Simulation summary

formula; space group; case; measured; theory; remark; result
Co-Ag compound Co₇Ag₃; Amm2; -; -; DFT-r2SCAN; -; "a-axis length 4.091 Å; cell parameter along the b axis 2.686 Å; c-axis length 24.03 Å; crystal density 9.259 g/cc; average nearest-neighbor distance ⟨dNN⟩ 2.470 Å; average distance between Ag and its 10 nearest neighbours 2.703 Å"
Ca2RhAl3; R-3m; Sr substituting for Ca, 1 in 8; -; optB86b-vdW; -; density of electronic states g(E) within roughly 0.4 eV on either side of the Fermi level 0.520 states/eV per atom
PH4I; P4/nmm; -; formation enthalpy -70 kJ/mol, or -0.121 eV/atom (298 K, relative to white phosphorus); r2SCAN+D3(BJ); -; heat of formation -0.21 eV/atom
Zn2In2S5; R3m; -; volume 22.00 Å³/atom (diffraction); r2SCAN+D3(BJ); -; average volume per atom 21.7 A^3/atom
MgZn2SSe2; Cm; -; -; DFT-r2SCAN; -; "polycrystalline shear modulus in the Voigt-Reuss-Hill approximation 25.96 GPa; Hill-averaged Young's modulus 68.47 GPa; ν (Hill average) 0.319; longitudinal sound velocity vl (polycrystalline) 4.818 km/s; polycrystalline shear wave velocity 2.486 km/s; Debye temperature (elastic) 292.5 K"
CdZnTe2; Pmc21; (110) surface, 11.5 Å film; -; DFT-r2SCAN; -; calculated minimum direct energy gap 1.857 eV
mercury thallium chloride (HgTlCl); -; (100) thin film, ca. 9 Å thick, in the ordered crystal's own setting; -; DFT-r2SCAN; -; IP 5.44 eV
BaCuP₂O₇; P1̄; neutral O-site vacancy (site 2 of 7), 44 atoms/cell; -; DFT-PBEsol; doubtful: the moment doesn't fit the electron count, so bands are partly filled on this k-mesh; "net μ_spin per cell 3.813 μB; highest spin moment of any atom 0.638 μB"
Ca-Hf-Ir compound CaHf₂Ir₂; I4/mmm; (100) surface, slab thickness = 8.8 Å; -; PET-OMat-S (machine-learned potential); -; E_surf 1.34 J m-2
In5GaP4As2; P-4m2; neutral As vacancy, 24-atom cell, from the pure elements; -; DFT-HSE06; doubtful: it includes the strain energy of another functional's geometry; formation energy 2.66 eV
Sr2TeBr2; R-3m; neutral H interstitial, 35-atom cell; -; r2SCAN+D3(BJ); -; "net μ_spin per cell 1 μB; highest spin moment of any atom 0.340 μB"
TiCr2MnO8; Cm; -; -; r2SCAN0; -; net magnetic moment μ 0.58 μB/atom
Ca2Ti3O8; C2/m; (110) surface, 10.4 Å film; -; DFT-r2SCAN; -; E_vac − E_CBM 2.92 eV
TbIr2Ge2; P4/nmm; -; -; DFT-HSE06; -; "density of electronic states g(E) within roughly 0.2 eV on either side of the Fermi level 0.386 states/eV per atom; spin polarisation near the Fermi level 1.66 %; highest spin moment of any atom 6.080 μB"
niobium ruthenium boride (Nb₂Ru₆B); Fm3̄m; -; -; r2SCAN+SOC; -; density of electronic states g(E) within roughly 0.4 eV on either side of the Fermi level 0.660 states/eV per atom
ZrAgAl; -; (001) film, about 11 Å thick (on the ordered crystal's own axes), with Cu for the outermost Ag; -; DFT-r2SCAN; -; workfunction 3.81 eV